monoclinic S2Sb (No. 12); phonons at Γ and the response to a field (r2SCAN+rVV10); effective polar-optical-phonon (POP) energy: 27 meV
trigonal Ir2O9Sr4 (No. 164); DFT-r2SCAN; volume: 14.4 Å^3/atom
K3BrCl2 (P-3m1); optB86b-vdW; calculated density: 2.32 g/cc; signed distance to the hull of all other phases (positive above): 3 meV/atom
α-PbO2-type GeO2 (Pbcn); r2SCAN+rVV10; volume: 9.1 Å^3/atom [lab value: GeO2 (P42/mnm): volume 9.23 Å³/atom (diffraction)]
hexagonal titanium phosphide (No. 194); DFT-r2SCAN; net spin moment: 0.00 Bohr magnetons per atom
tetragonal AsCuGa2Te2 (No. 119); DFT-HSE06; net spin moment: 0.00 Bohr magnetons per atom
triclinic O10SrTiV3 (No. 2); r2SCAN+U; E_f: -2.75 eV atom⁻¹
BiSc2O2 (I4/mmm), (102) surface; DFT-r2SCAN; γ_surf: 0.83 J m⁻²
orthorhombic CuMg2 (No. 70); DFT-r2SCAN; λ × mean-squared phonon energy from r2SCAN (SOC correction included, if any): 98 meV²; ωln: 18.3 meV
orthorhombic Ge3Ni5Y (No. 62); DFT-r2SCAN; volume: 13.7 Å^3/atom
monoclinic Co3Ni8(113) (No. 12); DFT-r2SCAN; γ_surf: 2.20 J m⁻²
tetragonal BeS4Zn3 (No. 121), temperature: 300; r2SCAN+rVV10; c-axis lattice thermal conductivity at 300 K from the Boltzmann transport equation with r2SCAN: 19.82 W/m-K
K2Si2S5 (C2/c), (010) surface; r2SCAN+rVV10; γ_surf: 0.25 J m⁻²
tetragonal ordered Mg0.5Cd0.5Te(112) (No. 115); r2SCAN+rVV10; VBM depth below vacuum: 5.84 eV
Bi2Mo3O12 (P21/c); DFT-HSE06; volume: 14.6 Å^3/atom [lab value: volume 13.99 Å³/atom (diffraction)]
trigonal ordered Ge0.25Si0.75O2 (No. 154); MPB, on r2SCAN with the gap of HSE06; short-wavelength limit of anomalous group-velocity dispersion in a waveguide: 711 nm
tetragonal ordered Ag2Te0.5S2.5 (No. 87); DFT-HSE06; calculated density: 6.09 g/cc; signed distance to the hull of all other phases (positive above): 163 meV/atom
W7Cr (R-3m); DFT-r2SCAN; calculated electronic band gap: 0.00 eV
Ho10Tl3Bi3 (P-62m); r2SCAN+rVV10, from the optical spectrum; intraband plasma frequency: 1.48 eV
tetragonal Au3Ca5 (No. 140); DFT-r2SCAN; calculated density: 5.92 g/cc; signed distance to the hull of all other phases (positive above): -1 meV/atom; cohesive energy Ec: 3.30 eV atom⁻¹; electronic density of states at the Fermi level N(EF): 0.56 per eV per atom
Ba6P3O (Cmc21); Meep, on r2SCAN+rVV10; polarization extinction ratio (PER) of the wire grid at 248 nm: 22.1 dB; optical transmission through the wire-grid polarizer (WGP) at 248 nm: 45 %
orthorhombic Cl5Cs2IrO (No. 63); DFT-r2SCAN; largest atomic magnetic moment: 0.79 Bohr magnetons; magnetisation μ0M: 0.00 T; E(lowest non-FM order) − E(FM): -3 meV per magnetic atom
VMnGa5 (Cmmm); DFT-r2SCAN; elastic shear modulus: 70 GPa; Young's modulus of elasticity: 172 GPa
alpha-potassium nitrate; r2SCAN+rVV10; E_f: -1.11 eV atom⁻¹ [lab value: formation enthalpy -494.5 kJ/mol, or -1.025 eV/atom (298.15 K, National Bureau of Standards evaluation of thermochemical measurements)]
tetragonal As2CuGa3Te2 (No. 115); DFT-r2SCAN; lattice contribution to the thermal conductivity at 300 K, maximized over direction (Boltzmann equation, r2SCAN functional): 15.22 W/m-K
monoclinic Ni4O5Zn (No. 12); Boltzmann equation in r2SCAN+U (remark: without scattering by spins); ratio of maximum to minimum directional lattice thermal conductivity at 300 K from the Boltzmann transport equation with r2SCAN+U: 1.50; κ_lat along the lowest-conductivity axis (T = 300 K, BTE, r²SCAN+U): 15.21 W/m-K; κl,avg (300 K, phonon BTE, r2SCAN+U): 19.30 W/m-K
rhombohedral tristrontium aluminate (No. 166); DFT-r2SCAN; high-frequency dielectric constant ε∞ (r2SCAN): 3.02
orthorhombic CaSi2Y (No. 38); r2SCAN+rVV10; volume: 22.3 Å^3/atom
trigonal Fe5Sn (No. 164); DFT-r2SCAN; E_f: 0.05 eV atom⁻¹
monoclinic LuAM; r2SCAN0; static dielectric constant: 13.1
orthorhombic CuGe4Hf2 (No. 63); DFT-r2SCAN; K0: 127 GPa
tetragonal La2Se4Sr (No. 122); strained cells' stresses (r2SCAN+rVV10); longitudinal elastic constant cl (input to AMSET): 106 GPa